First-principles data

Compound; Space group; Case; Theory; Remark; Result; observed
Al2Sc3Y2N7; R3m, No. 160; (0001) in-plane biaxial strain of +0.5%; PET-MAD-S 1.6+D3(BJ) (machine-learned potential); -; mean atomic volume 11.3 Å^3/atom; -
NiCu4; R-3m; +2.4% shear strain between [1-100] and [0001]; PBEsol; doubtful; shear stress component 1.282 GPa; -
ZnMg3Si2O8; R-3m, No. 166; -; SevenNet-0 (machine-learned potential); without LO-TO splitting; highest Γ-point phonon frequency 804 cm⁻¹; -
ordered Mg0.5Cd0.5Te; P-4m2, No. 115; +1.2% strain applied along the [001] axis; PBE+D3(BJ); -; mean atomic volume 34.5 Å^3/atom; -
ordered Sn0.5Si0.5O2; Cmmm, No. 65; -4.5% (100) biaxial strain, out-of-plane dimension fixed; PBE; -; lowest Γ-point phonon frequency excluding acoustic modes (imaginary reported as negative) 129.6 cm⁻¹; -
MoOF2; P4/mmm, No. 123; P = 3 GPa; LDA; doubtful; mean atomic volume 14.5 Å^3/atom; -
BaHgSe2; R-3m; -; HSE06@PBE; -; calculated energy gap 2.76 eV; BaHgSe2 (Pmc21): band gap = 1.56 eV (optical diffuse reflectance spectroscopy)
MnCoPdNi; Pmm2; -2% biaxial strain in the (001) plane; LDA; -; "D(E) averaged from about 0.2 eV below to about 0.2 eV above E_F 1.776 states/eV per atom; Fermi velocity averaged over the Fermi surface 1.549 10⁵ m/s; spin polarisation in the vicinity of the Fermi level 2.72 %; maximum local spin moment 2.227 μ_B"; -
MoW6Ta; P2/m, No. 10; -; PBEsol; -; D(E) averaged from about 0.2 eV below to about 0.2 eV above E_F 0.426 states/eV per atom; -
ZnMg2O3; P-3m1, No. 164; uniaxial [0001] strain of -3.6%, laterally clamped; LDA (VWN); -; calculated smallest valence-to-conduction band gap at the same k-point 3.282 eV; -
Hf2CN; Pmmm, No. 47; -; PBE; -; mean atomic volume 12.1 Å^3/atom; -
Sn4GeS3Te2; Cm, No. 8; +4.5% strain applied along the [010] axis; PBEsol; doubtful: the gap is so narrow that the bands may be crossed or inverted; calculated smallest valence-to-conduction band gap at the same k-point 0.353 eV; -
GeSb2S4; -; 2D form; r2SCAN; -; calculated smallest valence-to-conduction band gap at the same k-point 0.552 eV; -
Mn2SbCl; P-6m2; -; PBE; -; maximum local spin moment 4.008 μ_B; -
ordered BeSe0.25S0.75; P-43m, No. 215; -; PBEsol; -; electron band mass 0.34 m_e; -
TaBiSn2O6; Pmm2, No. 25; -; mBJ; -; calculated energy gap 2.52 eV; -
SrPbTi2O6; P4/mmm; -; LDA; -; calculated smallest valence-to-conduction band gap at the same k-point 1.931 eV; -
rocksalt indium nitride; -; -; LDA; -; E_f -0.03 eV per atom; InN (wurtzite, P63mc): formation enthalpy = -19.3 kJ/mol
Nb5HfCN5; P3m1, No. 156; P = 8 GPa; r2SCAN; -; D(E) averaged from about 0.4 eV below to about 0.4 eV above E_F 0.382 states/eV per atom; -
eta-diiron carbide; -; (100) in-plane biaxial strain of +1.5%; PBEsol; doubtful; total energy per atom referenced to zero strain 3.887 meV per atom; -
Sn2Na; I4/mmm, No. 139; -; LAK; -; "D(E) averaged from about 0.2 eV below to about 0.2 eV above E_F 0.439 states/eV per atom; Fermi velocity averaged over the Fermi surface 8.928 10⁵ m/s"; -
NiCo2Fe; R-3m, No. 166; -; EAM (force field); -; bulk modulus 164 GPa; -
AlCuAgPt; Pmmm, No. 47; -; PBEsol; doubtful: it includes the strain energy of another functional's geometry; E_f -0.35 eV per atom; -
MnTiO4; Cmmm; +2.4% biaxial strain in the (100) plane; LDA; -; magnetic moment per atom 0.00 μB per atom; -